Crystal  Symmetry  experiment  Theory  V/N [Å3/atom]
LaAlGe  P-6m2  LaAlGe (I41md): volume = 23.23 Å³/atom (diffraction)  r2SCAN  23.6
CoMn₃Si₄Y₂  P4̄m2, #115  -  r2SCAN  15.6